According to PBEsol, In₂Ga₃SbAs₄ (R3m, rhombohedral) (remark: without LO-TO splitting) has a highest phonon wavenumber at q = 0 (without LO–TO splitting) of 251 cm⁻¹.
According to PET-OMAD-S (machine-learned potential), LaPdZnSi₂ (I-4m2, tetragonal) (remark: without LO-TO splitting) has a highest phonon wavenumber at q = 0 (without LO–TO splitting) of 400 cm⁻¹.
According to PBEsol, MnIrPtAu (Pmmm, orthorhombic) (remark: not the ground state; without LO-TO splitting) has a highest phonon wavenumber at q = 0 (without LO–TO splitting) of 210 cm⁻¹.
At the PET-OMat-S (machine-learned potential) level, CrCu5 (Cmmm) (remark: not the ground state; without LO-TO splitting) shows a highest phonon wavenumber at q = 0 (without LO–TO splitting) of 255 cm⁻¹.
At the HSE06 level, InAl₃As₂Sb₂ (R3m, rhombohedral) (-1.5% biaxial strain in the (0001) plane) (remark: without LO-TO splitting) shows a highest phonon wavenumber at q = 0 (without LO–TO splitting) of 374 cm⁻¹.
At the r2SCAN level, VGaF₆ (R-3, rhombohedral) (+2.25% biaxial strain in the (0001) plane, other dimensions held) (remark: without LO-TO splitting) shows a highest phonon wavenumber at q = 0 (without LO–TO splitting) of 652 cm⁻¹.
At the MACE-MPA-0 (machine-learned potential) level, WCo₂ (Cmcm, orthorhombic) (remark: without LO-TO splitting) shows a highest phonon wavenumber at q = 0 (without LO–TO splitting) of 222 cm⁻¹.
According to PET-MAD-S 1.6 (machine-learned potential), CsCl-type NiAl (-1% uniaxial strain along [110]) (remark: without LO-TO splitting) has a highest phonon wavenumber at q = 0 (without LO–TO splitting) of 310 cm⁻¹.
According to PBEsol, Ga₃PAsSb (Cm, monoclinic) (remark: without LO-TO splitting) has a highest phonon wavenumber at q = 0 (without LO–TO splitting) of 349 cm⁻¹.
At the r2SCAN level, BeZn₃S₄ (R3m, rhombohedral) (+1.6% uniaxial strain along [1-100]) (remark: without LO-TO splitting) shows a highest phonon wavenumber at q = 0 (without LO–TO splitting) of 594 cm⁻¹.
At the PBEsol level, Ba₃CoO₆ (C2/m, monoclinic) (on the lattice of Ba3IrO6) (remark: without LO-TO splitting) shows a highest phonon wavenumber at q = 0 (without LO–TO splitting) of 604 cm⁻¹.
According to PET-OMat-S (machine-learned potential), w-AlN (+1% uniaxial strain along [0001]) (remark: without LO-TO splitting) has a highest phonon wavenumber at q = 0 (without LO–TO splitting) of 699 cm⁻¹. Measurements on AlN (F-43m) find a highest zone-centre phonon of 646 cm⁻¹ (film, infrared spectroscopic ellipsometry).
According to LDA, LiTiIrSn (F-43m, cubic) (remark: without LO-TO splitting) has a highest phonon wavenumber at q = 0 (without LO–TO splitting) of 425 cm⁻¹.
At the PBEsol level, In₂Al₃As₃Bi₂ (Imm2, orthorhombic) (remark: without LO-TO splitting) shows a highest phonon wavenumber at q = 0 (without LO–TO splitting) of 332 cm⁻¹.
According to PBEsol, TaSiP (P4/nmm, tetragonal) (remark: without LO-TO splitting) has a highest phonon wavenumber at q = 0 (without LO–TO splitting) of 474 cm⁻¹.
According to r2SCAN, Cs₂MgH₄ (I4/mmm, tetragonal) (-0.8% uniaxial strain along [100]) (remark: without LO-TO splitting) has a highest phonon wavenumber at q = 0 (without LO–TO splitting) of 1049 cm⁻¹.
At the r2SCAN level, MgGa₂Se₄ (Fd-3m, cubic) (on the lattice of MgSc2Se4) (remark: without LO-TO splitting) shows a highest phonon wavenumber at q = 0 (without LO–TO splitting) of 245 cm⁻¹.
At the BEEF-vdW level, TiIn₃ (I4/mmm, tetragonal) (remark: without LO-TO splitting) shows a highest phonon wavenumber at q = 0 (without LO–TO splitting) of 179 cm⁻¹.
At the r2SCAN level, SrLuO₄ (Cm, monoclinic) (remark: doubtful: a missing or small moment may come from starting with too little spin, or none; without LO-TO splitting) shows a highest phonon wavenumber at q = 0 (without LO–TO splitting) of 1026 cm⁻¹.
According to PET-MAD-S 1.6 (machine-learned potential), ZnSb₂ (Pna2₁, orthorhombic) (remark: without LO-TO splitting) has a highest phonon wavenumber at q = 0 (without LO–TO splitting) of 204 cm⁻¹.
At the PBEsol level, Pb3Ga2O6 (I4/mmm) (remark: without LO-TO splitting) shows a highest phonon wavenumber at q = 0 (without LO–TO splitting) of 567 cm⁻¹.
According to r2SCAN+D3(BJ), PtPdSe4 (C2/m) (remark: without LO-TO splitting) has a highest phonon wavenumber at q = 0 (without LO–TO splitting) of 234 cm⁻¹.
At the PBEsol level, zinc-blende MgS (remark: without LO-TO splitting) shows a highest phonon wavenumber at q = 0 (without LO–TO splitting) of 332 cm⁻¹. Experimentally, MgS (Fm-3m) has a highest zone-centre phonon of 240 cm⁻¹ (infrared spectroscopy).
According to HSE06, CuYSn (P6₃mc, hexagonal) (remark: without LO-TO splitting) has a highest phonon wavenumber at q = 0 (without LO–TO splitting) of 198 cm⁻¹.
According to rVV10+SOC, RaMgPH (P3m1, trigonal) (remark: without LO-TO splitting) has a highest phonon wavenumber at q = 0 (without LO–TO splitting) of 1010 cm⁻¹.
At the PBEsol level, V5Pb (Cmmm) (remark: without LO-TO splitting) shows a highest phonon wavenumber at q = 0 (without LO–TO splitting) of 321 cm⁻¹.
At the PET-MAD-S 1.6 (machine-learned potential) level, ZnSiP₂ (Pna2₁, orthorhombic) (remark: without LO-TO splitting) shows a highest phonon wavenumber at q = 0 (without LO–TO splitting) of 481 cm⁻¹. Measurements on ZnSiP2 (I-42d) find a highest zone-centre phonon of 494 cm⁻¹ (optical phonon spectroscopy).
At the HSE06 level, Al₄AuCu (I422, tetragonal) (on the lattice of Mg4AuCu) (remark: without LO-TO splitting) shows a highest phonon wavenumber at q = 0 (without LO–TO splitting) of 195 cm⁻¹.
At the HSE06+D3(BJ) level, Zr2NbTe2 (I4/mmm) (remark: without LO-TO splitting) shows a highest phonon wavenumber at q = 0 (without LO–TO splitting) of 244 cm⁻¹.
At the rVV10 level, HfAuCl₆ (P-1, triclinic) (remark: without LO-TO splitting) shows a highest phonon wavenumber at q = 0 (without LO–TO splitting) of 334 cm⁻¹.
At the PBEsol level, TiTaSb (I4/mmm, tetragonal) (+3.6% shear strain between [001] and [110]) (remark: without LO-TO splitting) shows a highest phonon wavenumber at q = 0 (without LO–TO splitting) of 249 cm⁻¹.
At the rVV10 level, MgMnSi (P4/nmm, tetragonal) (remark: not the ground state; without LO-TO splitting) shows a highest phonon wavenumber at q = 0 (without LO–TO splitting) of 361 cm⁻¹.